DFT results

Formula	Symmetry	Case	Functional	Remark	Calculated E_g [eV]	experimental value
monoclinic Ca2FeMoO6	P2_1/c, monoclinic	biaxial ε_∥ = -1.5%, (010) plane	DFT (PBEsol)	doubtful	0.19	-
tetragonal Mo2Ti3N5	I4/mmm, tetragonal	-	DFT (PBEsol)	-	0.00	-
Ti2N2ClBr	Pmm2	-	MS2	-	0.95	-
hexagonal In2CO	P-6m2, hexagonal	-	HSE06 hybrid DFT	-	0.00	-
ilmenite zinc metastannate	-	-	HSE06@PBE	-	2.98	band gap 3.7 eV (powder, optical absorption)
monoclinic Ru2Ni2Cu	C2/m, monoclinic	-	DFT (PBEsol)	-	0.00	-
B20 manganese monosilicide	-	+2.4% [110] uniaxial strain	DFT (PBEsol)	-	0.00	unstrained MnSi (P213): band gap 0 eV (a metal, no gap)
6H-lead iodide	P3m1, trigonal	-	rVV10	-	1.97	PbI2 (P-3m1): band gap 2.52 eV (bulk crystal)
tetragonal Pb3ZrTi2O9	P4mm, tetragonal	+2.4% [001] uniaxial strain	PBE0	-	3.91	-
NaBr	Pm-3m	-	PBE0	-	4.76	NaBr (Fm-3m): band gap 7.7 eV (single crystal)
ordered Bi2Te1.5Se1.5	-	atomically thin sheet, +0.75% equibiaxial in-plane strain	HSE06@PBE	-	1.25	-
cubic RuCo	Pm-3m, cubic	-	SCAN	-	0.00	-
orthorhombic InGaAl4As6	C222, orthorhombic	biaxial ε_∥ = -1.2%, (001) plane	HSE06@PBE	-	1.96	-
monoclinic NbMo3S6Se2	Pm, monoclinic	-	optB86b-vdW	-	0.00	-
trigonal CoNi2Ru	P3m1, trigonal	-	r2SCAN meta-GGA	-	0.00	-
monoclinic ordered Hf0.25Ti0.75Si	P2_1/m, monoclinic	30% unlike-species pairs, P21/m ordering	DFT (PBEsol)	-	0.00	-
ordered In0.5Ga0.5S	-	atomically thin sheet, +1% equibiaxial in-plane strain	HSEsol	-	2.44	-
diaspore-type HGaO2	-	+1.5% [010] uniaxial strain	HSE06@PBE	-	5.22	HGaO2 (Pnma): band gap 5.27 eV (film)
monoclinic LuGa3O6	Cm, monoclinic	-	DFT (PBE)	-	2.36	-
ordered W0.5Mo0.5S2	-	atomically thin sheet, in-plane uniaxial ε = +2%, ⊥ shortest lattice translation	HSE06@PBE	-	2.08	-
hexagonal Pt4GeV	P-6m2, hexagonal	biaxial ε_∥ = +2.4%, (0001) plane	LAK	-	0.00	-
tetragonal Pb3Cd3S2Se4	P4mm, tetragonal	biaxial ε_∥ = +1.6%, (110) plane	rev-vdW-DF2	-	0.00	-
trigonal Cd6SSe5	P3m1, trigonal	sheared by +3.38% between the [0001] and [11-20] axes	HSE06@PBE	-	1.30	-
orthorhombic TiV2W3N6	Imm2, orthorhombic	+1.5% [001] uniaxial strain	r2SCAN meta-GGA	-	0.00	-
HfSnO4	Cmmm	-	HSE06@PBE	-	4.37	-
jadeite (NaAlSi2O6)	C2/c	+0.75% biaxial strain in the (001) plane	DFT (PBE)	-	5.14	-
tetragonal Fe4Co3Ni	I4/mmm, tetragonal	-	LDA (VWN)	-	0.00	-
trigonal TiSnS2Se2	P3m1, trigonal	-	vdW-DF2	-	0.00	-
orthorhombic W2MoSi6	C222, orthorhombic	-	HSE06 hybrid DFT	-	0.34	-
orthorhombic ordered Hf0.5Ti0.5O2	Pmmm, orthorhombic	+1.5% [010] uniaxial strain	r2SCAN meta-GGA	-	2.26	Hf0.5Ti0.5O2 (orthorhombic, Pbcn): optical gap 3.42 eV (film, as deposited, indirect allowed transition, XPS Hf:Ti 0.48:0.52, optical absorption)
trigonal ordered Sc0.375Ga0.25Al0.375N	P3m1, trigonal	-	DFT (PBE)	-	2.62	-
tetragonal Na2FeCdAs2	P-4m2, tetragonal	ferromagnetic	r2SCAN meta-GGA	-	0.00	-